DFT results

When HfZrN2 (P4/mmm) (-2% uniaxial strain along [100]) is calculated with PBEsol, the calculated VBM–CBM gap is 0.00 eV.
We ran PBEsol0 on ordered AlAs0.5Sb0.5 (P3m1, No. 156) (on the lattice of Ga2AsSb) and found that its calculated VBM–CBM gap is 1.61 eV.
When NaLaZr2O6 (Amm2, No. 38) is calculated with HSE06@PBE, the calculated VBM–CBM gap is 5.40 eV.
When ordered Si0.5Ge0.5C7 (Imm2, No. 44) (+1.5% biaxial strain in the (100) plane, other dimensions held) is calculated with GLLB-SC, the calculated VBM–CBM gap is 2.00 eV.
We ran PBEsol on Al2AsN (Cm, No. 8) (+1% biaxial strain in the (010) plane, other dimensions held) and found that its calculated VBM–CBM gap is 0.00 eV.
We ran PBE on lead metastannate (PbSnO3) (I4/m, No. 87) and found that its calculated VBM–CBM gap is 1.52 eV. Measurements on PbSnO3 (Fd-3m) find a band gap of 2.8 eV (powder, UV-vis diffuse reflectance).
We ran PBEsol on KLaTi2O6 (P4/mmm) and found that its calculated VBM–CBM gap is 1.75 eV.
We ran PBE on Ba2TaSnO6 (P4/mmm) (+2.4% biaxial strain in the (100) plane, other dimensions held) and found that its calculated VBM–CBM gap is 0.00 eV.
We ran PBEsol on In2Al5AsSb4P2 (Cm) and found that its calculated VBM–CBM gap is 0.49 eV.
We ran HSE06 on lead zirconate titanate 50/50 (Pb2ZrTiO6) (P4/mmm, No. 123) (at 10 GPa) and found that its calculated VBM–CBM gap is 3.33 eV.
When cubic aluminum monophosphide is calculated with GW (G0W0@PBE), the calculated VBM–CBM gap is 2.34 eV. In the lab, it shows a band gap of 2.45 eV (300 K, indirect).
When GeSiO4 (I-4) (-1.2% biaxial strain in the (110) plane) is calculated with revTPSS, the calculated VBM–CBM gap is 5.18 eV.
When GeSi2N4 (P21/m, No. 11) is calculated with GFN1-xTB (tight binding), the calculated VBM–CBM gap is 3.69 eV.
When LaTaN2O (Fmmm, No. 69) (+2% uniaxial strain along [010]) is calculated with AM05, the calculated VBM–CBM gap is 0.63 eV. Experiment gives unstrained LaTaN2O (monoclinic perovskite, C2/m) a band gap of 1.95 eV (powder, UV-vis diffuse reflectance).
We ran PBE+D4 on Hg2Zn2SeSTe2 (P3m1) (+1.5% uniaxial strain along [0001]) and found that its calculated VBM–CBM gap is 0.00 eV.
When Re2S3Se (Pm) is calculated with vdW-DF2, the calculated VBM–CBM gap is 0.00 eV.
We ran MS2 on InAg3O2 (Cmce, No. 64) (-1.5% biaxial strain in the (100) plane) and found that its calculated VBM–CBM gap is 0.00 eV.
When a sheet of Ga2TeSe is calculated with r2SCAN, the calculated VBM–CBM gap is 1.73 eV.
We ran HSE06@PBE on K4CdP2 (R-3m) and found that its calculated VBM–CBM gap is 1.52 eV.
We ran LDA (VWN) on LaNi2Si2 (I4/mmm, No. 139) (at 3 GPa) and found that its calculated VBM–CBM gap is 0.00 eV.
We ran HSE06@PBE on AuAsF4 (Cmmm, No. 65) and found that its calculated VBM–CBM gap is 1.79 eV.
We ran WC on ordered Si0.5Sn0.5 (R-3m, No. 166) and found that its calculated VBM–CBM gap is 0.00 eV.
When tetragonal LiH2N (-3% biaxial strain in the (110) plane) is calculated with HSE06@PBE, the calculated VBM–CBM gap is 4.95 eV.
When Th2N2Te (I4/mmm, No. 139) is calculated with HSE03, the calculated VBM–CBM gap is 2.21 eV.